DFT results

With r2SCAN+SOC, we obtain for a mercury atom occupying an aluminum lattice site (HgAl) (next to 8 Al and 4 Nb) in Al12NbTaTi2 (space group No. 123) (2.08% Hg-doped) a density of states within about 0.4 eV of the Fermi level of 0.309 states/eV per atom.
Calculations on a neutral vacancy on the oxygen sublattice (VO) (next to 5 Sc and 1 Zr) in ZrSc3O (space group No. 8) (supercell of 30 atoms) with vdW-DF yield a density of states within about 0.4 eV of the Fermi level of 1.170 states/eV per atom.
With v2-sregTM, we obtain for a gold atom occupying a silver lattice site (AuAg) in AgLa3Mg2 (space group No. 123) (sublattice concentration 1/4) a density of states within about 0.4 eV of the Fermi level of 1.058 states/eV per atom.
Calculations on Zr5NbPt2 (space group P-4m2) with DFT (PBEsol) yield a density of states within about 0.4 eV of the Fermi level of 0.971 states/eV per atom.
Calculations on a neutral vacancy on the bismuth sublattice (VBi) in Bi3Zr4 (space group No. 220) (supercell of 28 atoms) with DFT (PBEsol) yield a density of states within about 0.4 eV of the Fermi level of 0.790 states/eV per atom.
Calculations on a hafnium atom occupying a zirconium lattice site (HfZr) in Zn9Zr2Y (space group No. 12) (sublattice concentration 1/6) with r2SCAN+SOC yield a density of states within about 0.4 eV of the Fermi level of 0.618 states/eV per atom.
With DFT (PBEsol), we obtain for Sb substituting for Ir (site 3 of 4) in monoclinic BaIrO3 (space group C2/m) (1 in 6) a density of states within about 0.4 eV of the Fermi level of 0.346 states/eV per atom, a spin polarisation near the Fermi level of -7.02 %, a net spin moment of the cell of 1.524 μB and a largest spin moment on one atom of 0.418 μB.
Calculations on a neutral Ru-on-Sc antisite (next to 4 Pt and 4 Ru) in Sc3Ru2Pt (space group P-3m1) (36-atom cell) with r2SCAN+SOC yield a density of states within about 0.4 eV of the Fermi level of 0.435 states/eV per atom.
Calculations on CuNiRu (space group No. 156) with DFT (PBEsol) yield a density of states within about 0.4 eV of the Fermi level of 1.194 states/eV per atom.
Calculations on L1₂-ordered AgPt3 with HSEsol yield a density of states within about 0.4 eV of the Fermi level of 0.676 states/eV per atom.
With HSE06 hybrid DFT, we obtain for Zn2Ti3O (space group No. 213) a density of states within about 0.4 eV of the Fermi level of 0.651 states/eV per atom.
Calculations on a neutral Pd vacancy (next to 4 Ga, 2 Mg and 6 Pd) in MgPd5Ga2 (space group I4/mmm) (32-atom cell) with MGGAC yield a density of states within about 0.4 eV of the Fermi level of 0.278 states/eV per atom.
With HISS, we obtain for a germanium atom occupying a silicon lattice site (GeSi) in Ru3WSi2 (space group No. 123) (5.56% Ge-doped) (remark: doubtful: the cell isn't fully relaxed) a density of states within about 0.4 eV of the Fermi level of 0.231 states/eV per atom.
With HSE12, we obtain for a lanthanum atom occupying a strontium lattice site (LaSr) (site 3 of 3) in Bi3Sr7O2 (space group No. 139) (sublattice concentration 1/14) a density of states within about 0.4 eV of the Fermi level of 0.374 states/eV per atom.
With r2SCAN meta-GGA, we obtain for Pd4Sr2PAs3 (space group No. 115) a density of states within about 0.4 eV of the Fermi level of 0.483 states/eV per atom.
Calculations on Mo2Ta2CN3 (space group No. 156) with TPSS yield a density of states within about 0.4 eV of the Fermi level of 0.324 states/eV per atom.
With HSE06 hybrid DFT, we obtain for a cadmium atom occupying a tin lattice site (CdSn) in BiSn2Pd9 (space group No. 123) (12.5% Cd-doped) a density of states within about 0.4 eV of the Fermi level of 0.189 states/eV per atom.
Calculations on a cadmium atom occupying a magnesium lattice site (CdMg) in BiIn9Mg2 (space group No. 123) (sublattice concentration 1/4) with vdW-DF2 yield a density of states within about 0.4 eV of the Fermi level of 0.429 states/eV per atom.
With N12, we obtain for P substituting for As in La4SnAsS2 (space group P2/m) (1 in 4) a density of states within about 0.4 eV of the Fermi level of 0.512 states/eV per atom.
Calculations on a neutral vacancy on the cobalt sublattice (VCo) in CoRhP (space group No. 129) (supercell of 24 atoms) with HSE06 hybrid DFT yield a density of states within about 0.4 eV of the Fermi level of 0.497 states/eV per atom.
With vdW-DF2, we obtain for Ir6Ti6Zr5Y (space group No. 2) (dopants far apart) a density of states within about 0.4 eV of the Fermi level of 0.846 states/eV per atom.
Calculations on NiMoP (space group No. 189) with BEEF-vdW yield a density of states within about 0.4 eV of the Fermi level of 0.691 states/eV per atom.
With HSE06 hybrid DFT, we obtain for neutral indium on the aluminum site (In_Al) in AlInV4C2 (space group No. 187) (supercell of 32 atoms) a density of states within about 0.4 eV of the Fermi level of 0.438 states/eV per atom.
With AM05, we obtain for Fe3Ge (space group Pm-3m) a density of states within about 0.4 eV of the Fermi level of 0.960 states/eV per atom, a spin polarisation near the Fermi level of -56.25 % and a largest spin moment on one atom of 2.102 μB. Experiment gives it an ordered moment of 2.2 μB (for Fe, magnetization and Mossbauer spectroscopy).